DFT results

formula, symmetry, case, observed, functional, remark, result
Mn5NiSnGe, Amm2, -1% uniaxial strain along [001], -, GGA-PBE, -, lattice parameter along the a axis 4.217 angstrom; b-axis lattice constant 5.350 angstrom; c lattice constant 9.123 angstrom; density 8.466 g/cm3; average nearest-neighbour interatomic distance 2.508 angstrom; minimum distance from Ni to its nearest neighbors 2.509 angstrom
zinc blende BeO, -, "+1.6% biaxial strain in the (111) plane, other dimensions held", "unstrained BeO (bromellite, P63mc): highest zone-centre phonon 1097 cm⁻¹ (Raman)", GGA-PBE, without LO-TO splitting, highest optical phonon frequency at Γ 679 cm⁻¹
orthorhombic In₂Ga₂AlP₅, "F222, orthorhombic", -, -, GGA-PBEsol, doubtful: it relaxed to a cell whose proportions differ from the given one's by over 8%, calculated E_gap 1.3 eV
PtCoO₂ delafossite, -, at 4.5 GPa, -, GGA-PBEsol, -, relative volume change -1.640 %
orthorhombic AlNbO₄, "Cmmm, orthorhombic", +2% uniaxial strain along [001], -, SevenNet-l3i5 (machine-learned potential), -, strain energy per atom 4.042 meV/atom; uniaxial normal stress (compression negative) 6.059 GPa
tetragonal perovskite PbTiO₃, -, -, "highest zone-centre phonon 626.8 cm⁻¹ (tetragonal perovskite, ceramic, 300 K, unpolarised Raman)", GGA-PBE, doubtful: it relaxed to a cell whose proportions differ from the given one's by over 8%; without LO-TO splitting, highest optical phonon frequency at Γ 748 cm⁻¹
rhombohedral InSbSe₂Te, "R3m, rhombohedral", -2% biaxial strain in the (0001) plane, -, MACE-MPA-0+D3(BJ) (machine-learned potential), -, softest optical mode frequency at q = 0 (negative if unstable) 45.11 cm⁻¹
tetragonal BaPbSn₂Se₆, "P4/mmm, tetragonal", -, -, SevenNet-l3i5 (machine-learned potential), -, softest optical mode frequency at q = 0 (negative if unstable) -56.56 cm⁻¹